First-principles data

Q: What does TPSS give for wurtzite ZnSe (space group P63mc) (remark: doubtful: it includes the strain energy of another functional's geometry)?
A: The formation energy is -0.67 eV/atom.
Experiment gives ZnSe (zincblende, F-43m) a formation enthalpy of -163.2 kJ/mol (300 K).

Task: estimate the r2SCAN result for AlB2-type ZrB2 (space group P6/mmm) (+0.8% uniaxial strain along [11-20]).
Answer: volume 10.3 Å³/atom
When unstrained ZrB2 (P6/mmm) is measured, the volume is 10.18 Å³/atom (diffraction).

Task: estimate the r2SCAN result for beta-SiC (+0.5% biaxial strain in the (001) plane).
Answer: hole mass (harmonic mean over directions) 0.463 m_e
In experiments on unstrained SiC (3C, F-43m), the hole mass is 0.45 m_e.

Task: estimate the PBEsol result for SiTiC (space group Cmmm).
Answer: bulk modulus 180 GPa